In2RuMoSe6 (space group #1) was studied in r2SCAN+rVV10, where its volume equals 24.4 Å³ per atom.
The (110) surface of KSr2RuNb2O9 (space group #10) was studied in GGA-PBEsol, where its surface energy equals 1.22 J/m².
Ti5Co8Cu2In5 (space group I4/m) was studied in r²SCAN, where its bulk modulus equals 142 GPa.
ZnMo2O6 (space group #1) was studied in r²SCAN, where its net magnetic moment equals 0.00 μB per atom.
GdGaO2 (space group #10) was studied in r²SCAN, where its calculated band gap equals 0.00 eV.
CaMgBe4P4 (space group #119) was studied in r²SCAN, where its density equals 2.34 g/cm³, its energy above competing phases equals 73 meV/atom and its cohesive energy equals 3.90 eV/atom.
Rb4NaGeO3(NH)(NH2) (space group #2) was studied in HSE, where its calculated least direct gap equals 3.26 eV.
Within r²SCAN, ScRu3Au (space group #14) is found to have a calculated band gap of 0.00 eV.
The (0001) surface of WOs9 (space group #194) was studied in r²SCAN, where its surface energy equals 3.03 J/m².
BaH2 (space group #194) was studied in r²SCAN, where its volume equals 17.1 Å³ per atom. In experiments on BaH2 (Pnma), the volume is 18.54 Å³/atom (diffraction).
Within r2SCAN+rVV10, Bi4TeS5 (space group #11) is found to have a density of 6.94 g/cm³, an energy above competing phases of 16 meV/atom and a cohesive energy of 3.22 eV/atom.
Within r2SCAN+U, SrLa2MnO6 (space group #11) is found to have a volume of 13.5 Å³ per atom.
MnCo (space group #129) was studied in r²SCAN, where its density equals 7.69 g/cm³, its energy above competing phases equals 63 meV/atom, its cohesive energy equals 4.10 eV/atom and its states at Fermi level equals 0.48 per eV per atom.
Within r2SCAN+rVV10, Ir2AsO5 (space group #62) is found to have a formation energy of -0.93 eV per atom.
MgFeGa (space group #62) was studied in r²SCAN (remark: the magnetic order is undecided), where its largest atomic moment equals 2.63 μB, its magnetisation equals 0.60 T, its size of the spin polarisation at Fermi level equals 36 % and its lead of parallel spins over the best other order equals 0.0 meV per magnetic atom.
Within GGA-PBEsol, CrCoAl2 (space group #123) is found to have a bulk modulus of 138 GPa.
Within r²SCAN, LiLu2TaO6 (space group #31) is found to have a calculated least direct gap of 4.52 eV.
Within r²SCAN, Ba2LaAg2 (space group C2/m) is found to have a volume of 36.7 Å³ per atom.
Within G0W0@HSE06 with spin-orbit coupling, InSbTe (space group #164) (start: HSE06) is found to have a margin of the class by G0W0 of 0.40 eV and an inversion energy by G0W0 (negative if inverted) of 0.40 eV.
Ba2Sm2MnFe2ScO11 (space group #4) was studied in a study of an altermagnet's splitting in HSE06 (with r2SCAN's k-mesh correction) (remark: from a coarse k-mesh), where its mean altermagnetic splitting in HSE06 equals 0.005 eV.
Ga2GeSi2Te3 (space group #164) was studied in HSE, where its calculated band gap equals 0.41 eV.
Rh2VIn (space group #225) was studied in r²SCAN, where its largest atomic moment equals 1.85 μB, its magnetisation equals 0.00 T, its size of the spin polarisation at Fermi level equals 0.00 % and its lead of parallel spins over the best other order equals -16 meV per magnetic atom.
ThIrCu (space group #62) was studied in r²SCAN, where its formation energy equals -0.65 eV per atom.
Within r²SCAN, Nb3Mn (space group #65) is found to have a bulk modulus of 154 GPa.
ScVSi4 (space group Amm2) was studied in r²SCAN, where its formation energy equals -0.39 eV per atom.
Ge2WO7 (space group #5) was studied in r2SCAN+rVV10, where its formation energy equals -1.95 eV per atom.
The (010) surface of FrCsPtSb2 (space group #63) was studied in r2SCAN+rVV10, where its surface energy equals 0.25 J/m².
Li6ZnV3O3H6F23 (space group #146) was studied in HSE, where its net magnetic moment equals 0.00 μB per atom.
Within r2SCAN+rVV10, MgSiO2(TeO3) (space group C2/c) is found to have a volume of 12.6 Å³ per atom.
Within r²SCAN, ZrMnGe (space group #62) is found to have a shear modulus of 86 GPa and a Young's modulus of 208 GPa.
Within r²SCAN, RuNb2O6 (space group #18) is found to have a calculated least direct gap of 1.27 eV.
Within r²SCAN, AuIrO4 (space group #14) is found to have a volume of 11.5 Å³ per atom.